According to HSE12s, a nanosheet of S2SnTe2W (Cm) (2-layer) has a calculated VBM–CBM gap of 0.00 eV.
According to r2SCAN meta-GGA, the (11-20) surface of Sr2CoCuP2 (P-6m2) (5.9 Å film) has a magnetization M of 0.33 μ_B/atom.
At the r2SCAN+D3(BJ)-ATM level, a (110)-oriented surface of FLaO4Te (C2/m) (11.8 Å slab) shows an ionisation energy of 8.98 eV.
At the PET-MAD-S 1.6 (machine-learned potential) level, MgZnAgF5 (Cmc21) shows a cell volume per atom of 12.6 Å³/atom.
According to r2SCAN meta-GGA, CuO7P2Zn (C2/c) has a magnetization M of 0.09 μ_B/atom.
According to DFT-LDA, Bi2O8RuTi (Amm2) (remark: doubtful: it includes the strain energy of another functional's geometry) has an E_f of -1.90 eV/atom.
According to DFT (PBEsol), neutral H_i in HfN5Ti3V (Cm) (cell size N_atoms = 30) has a mean density of states in a window of roughly ±0.4 eV centred on EF of 0.405 states/eV per atom.
According to HSE06+BSE, a nanosheet of BrCl2Tl (Cm) (number of layers: 1) has a binding energy E_bind of the lowest momentum-direct exciton of 1.646 eV and an E_opt (first bright exciton) of 1.694 eV.
According to DFT (PBEsol), a (100)-oriented surface of Hg2Te3Zn (I-4m2) (4.5 Å slab) has an ionisation energy of 5.02 eV.
According to r2SCAN meta-GGA, substitutional vanadium on the zirconium site in Zr2Si (dizirconium silicide) (I4/mcm) (1 of 16 replaced) has a mean density of states in a window of roughly ±0.4 eV centred on EF of 0.519 states/eV per atom.
At the HSE06 hybrid DFT level, neutral v_Al in AlZn3 (P4/mmm) (32-atom cell, Al-rich growth conditions) (remark: doubtful: it includes the strain energy of another functional's geometry) shows a defect formation energy of 0.18 eV.
According to TM, Ru_V in LaVO4 (lanthanum vanadate) (P2_1/c) (1 of 4 replaced) (remark: doubtful) has a calculated largest energy gap near the Fermi level of 1.352 eV. In the lab, undoped LaVO4 (monoclinic monazite, P21/c) shows a band gap of 3.4 eV (powder, 300 K, diffuse reflectance).
According to DFT (PBEsol), A15 V3As (Pm-3n) has a cell volume per atom of 12.9 Å³/atom.
At the TPSS level, neutral In_i in InMg3Rh3 (R-3m) (28 atoms per supercell, pure elements as reference) (remark: doubtful: it includes the strain energy of another functional's geometry) shows a defect formation energy of -1.01 eV.
At the DFT (PBEsol) level, neutral v_Cu (next to 2 P and 2 Si) in Ca2Cu4PSi3 (P4mm) (cell size N_atoms = 30) shows a mean density of states in a window of roughly ±0.4 eV centred on EF of 0.285 states/eV per atom.
According to vdW-DF, a (110)-oriented surface of IrMnMoSi (F-43m) (4.2 Å slab) (remark: doubtful: it includes the strain energy of another functional's geometry) has a surface energy of 2.06 J/m2.